{"compound": "wurtzite AlAs", "system": "cell parameters taken from GaAs", "method": "PBE+D3(BJ)", "Voigt–Reuss–Hill shear modulus [GPa]": 39.77, "Hill-averaged Young's modulus [GPa]": 100.1, "elastic stiffness constant C11 [GPa]": 127.9, "elastic stiffness constant C12 [GPa]": 46.50, "elastic stiffness constant C13 [GPa]": 31.14, "measured": "unstrained AlAs (F-43m): shear modulus 44 GPa, Young's modulus 116 GPa"}
{"compound": "AuVO2", "space_group": "R-3m", "system": "+0.75% uniaxial strain along [0001]", "method": "PBE+D3(BJ)", "calculated band gap Eg [eV]": 0.00}
{"compound": "cubic magnesium vanadium oxide MgVO3", "space_group": "Pm-3m", "method": "GGA-PBE", "a-axis lattice constant [angstrom]": 3.746, "theoretical density [g/cm³]": 3.894, "mean nearest-neighbour (NN) spacing [angstrom]": 2.028}
{"compound": "tetragonal Mo5Si3", "space_group": "I4/mcm", "system": "+4.5% biaxial strain in the (110) plane, other dimensions held", "method": "GGA-PBEsol", "calculated band gap Eg [eV]": 0.00, "measured": "unstrained Mo5Si3 (I4/mcm): band gap 0 eV (metallic, no gap)"}
{"compound": "tetragonal rubidium silver oxide RbAgO", "space_group": "I4/mmm", "method": "PET-OMat-S (machine-learned potential)", "average volume per atom [A^3/atom]": 25.5, "measured": "volume 23.74 Å³/atom (diffraction)"}
{"compound": "WZrSe4", "space_group": "P-6m2", "method": "GFN1-xTB (tight binding)", "minimum optical phonon frequency ω_min at the Γ point (imaginary modes negative) [cm⁻¹]": 16.67}
{"compound": "tetragonal Os-Al compound OsAl2", "space_group": "I4/mmm", "system": "ε_biax = +0.8% in the (001) plane", "method": "PET-OMAD-S (machine-learned potential)", "remark": "without LO-TO splitting", "top zone-centre optical mode [cm⁻¹]": 447}
{"compound": "CdZn2In2O6", "space_group": "R3m", "method": "GGA-PBE", "average volume per atom [A^3/atom]": 14.0}
{"compound": "orthorhombic HfO6Si2", "space_group": "C222", "method": "GGA-PBE", "remark": "doubtful", "harmonic average of the effective mass of holes over crystal directions [m₀]": 1.984}
{"compound": "rhombohedral gallium carbide Ga4C3", "space_group": "R-3m", "method": "DFT-LDA", "remark": "doubtful: the gap is so narrow that the bands may be crossed or inverted", "calculated smallest direct gap [eV]": 1.171}
{"compound": "tetragonal hafnium titanium oxide HfTiO4", "space_group": "P-4m2", "method": "GGA-PBE", "remark": "without LO-TO splitting", "top zone-centre optical mode [cm⁻¹]": 680}
{"compound": "monoclinic CaFeO6Si2", "space_group": "C2/c", "system": "ε_biax = -2% in the (100) plane", "method": "GGA-PBEsol", "maximum local spin moment [μB]": 3.384, "E(ε) − E(0) [meV/atom]": 5.521, "half-trace of the in-plane stress tensor (compression negative) [GPa]": -4.116}
{"compound": "trigonal C3Nb3SiV", "space_group": "P3m1", "system": "[1-100] axis strained uniaxially by -1%", "method": "GGA-PBE", "calculated band gap Eg [eV]": 0.00}
{"compound": "rhombohedral SiSn", "space_group": "R-3m", "system": "ε_biax = -1% in the (11-20) plane", "method": "GGA-PBE", "minimum optical phonon frequency ω_min at the Γ point (imaginary modes negative) [cm⁻¹]": 51.17}
{"compound": "rhombohedral indium aluminum antimonide InAlSb2", "space_group": "R3m", "system": "(0001)-plane biaxial strain: +1.5%, cell clamped out of plane", "method": "GGA-PBEsol", "calculated smallest direct gap [eV]": 0.257}
{"compound": "tetragonal silver hafnium oxide Ag2Hf2O5", "space_group": "P4/mmm", "system": "cell parameters taken from Na2Hf2O5", "method": "DFT-LDA", "calculated band gap Eg [eV]": 0.00}